When WMoTe4 (P-6m2) (+1.6% uniaxial strain along [1-100]) is calculated with r2SCAN+rVV10, the calculated smallest direct gap is 0.921 eV.
When tetragonal GeLi2O6W (P4/m, No. 83) is calculated with HSE06 hybrid DFT, the calculated smallest direct gap is 3.613 eV.
We ran HSE06 hybrid DFT on monoclinic Si11Sn (Cm, No. 8) (at 4 GPa) (remark: doubtful: the step to a band edge, which was taken from another method's bands, may not hold here) and found that its calculated smallest direct gap is 0.541 eV.
When monoclinic HfO8Ti2Zr (Pm, No. 6) (+1.5% uniaxial strain along [010]) is calculated with DFT (PBEsol), the calculated smallest direct gap is 2.944 eV.
We ran HSE06@PBE on Ga2AlSbAs2 (I-4m2) and found that its calculated smallest direct gap is 1.026 eV.
When monoclinic B4CaLi8O12Sr (P2/m, No. 10) is calculated with GLLB-SC, the calculated smallest direct gap is 8.352 eV.
We ran HSE06 hybrid DFT on monoclinic Ga3O6Sc (Cm, No. 8) and found that its calculated smallest direct gap is 4.562 eV.
We ran LDA+U on Cd2SSe (P3m1) and found that its calculated smallest direct gap is 0.599 eV.
We ran optB86b-vdW on trigonal HfO9Sr3Ti2 (P-3m1, No. 164) and found that its calculated smallest direct gap is 2.545 eV.
We ran PBEsol0 on MoSeTe (P63mc) (-1.6% biaxial strain in the (0001) plane) and found that its calculated smallest direct gap is 2.525 eV.
Measurements on HfO3Pb (perovskite, Pbam) at ambient pressure find a band gap of 3.4 eV (optical measurement). When tetragonal HfO3Pb (P4mm, No. 99) (at 4 GPa) is calculated with PBEsol0, the calculated smallest direct gap is 4.295 eV.
When cubic CaO6Sn2Sr (Fm-3m, No. 225) (at 7.5 GPa) is calculated with optB86b-vdW, the calculated smallest direct gap is 2.242 eV.
We ran BLYP+D3 on orthorhombic Mg2PbSeTe2 (Imm2, No. 44) and found that its calculated smallest direct gap is 1.874 eV.
We ran HSE06@PBE on GeSi5N8 (Pm) and found that its calculated smallest direct gap is 5.787 eV.
In experiments on PbS (Fm-3m), the smallest direct gap is 0.41 eV (rocksalt, 300 K). When galena (PbS) (Fm-3m, No. 225) is calculated with GW (G0W0@PBE), the calculated smallest direct gap is 0.814 eV.
Experiment gives CaO3Ti (orthorhombic perovskite, Pnma) a smallest direct gap of 3.5 eV (Gamma-Gamma, approximate). When cubic CaO3Ti is calculated with GW (G0W0@PBE), the calculated smallest direct gap is 3.852 eV.
We ran DFT (PBE) on SrCaZr2O6 (Imm2) (at 5 GPa) and found that its calculated smallest direct gap is 3.760 eV.
We ran DFT-LDA on orthorhombic O6PbSrTiZr (Pmm2, No. 25) (+3% uniaxial strain along [001], other dimensions held) and found that its calculated smallest direct gap is 2.726 eV.
Experiment gives MgO4Zn3 (alloy, P63mc) a band gap of 3.83 eV (film, optical absorption). When monoclinic MgO4Zn3 (Cm, No. 8) (+5.4% shear strain between [010] and [100]) is calculated with HSE06@PBE, the calculated smallest direct gap is 3.041 eV.
Measurements on unstrained N4Si3 (cubic spinel, Fd-3m) find a band gap of 4.8 eV (powder, soft X-ray absorption and emission spectroscopy). We ran HSE06@PBE on beta-N4Si3 (+1% biaxial strain in the (0001) plane, other dimensions held) and found that its calculated smallest direct gap is 6.046 eV.
We ran DFT (PBE) on Pb2TiO4 (I4/mmm) and found that its calculated smallest direct gap is 1.418 eV.
We ran PBE0@PBE on rhombohedral CdCsN3O6 (R3, No. 146) and found that its calculated smallest direct gap is 4.949 eV.
When tetragonal BaHf2O6Pb (P4/mmm, No. 123) (-0.8% biaxial strain in the (001) plane) is calculated with HSE06@PBE (remark: doubtful: the step to a band edge, which was taken from another method's bands, may not hold here), the calculated smallest direct gap is 5.030 eV.
As measured, GaTe0.5Se0.5 (alloy, monoclinic, C2/m) has a band gap of 1.8 eV (nanostructure, photoluminescence). We ran HSE06 hybrid DFT on hexagonal Ga2SeTe (P-6m2, No. 187) (-1.2% biaxial strain in the (0001) plane) and found that its calculated smallest direct gap is 1.110 eV.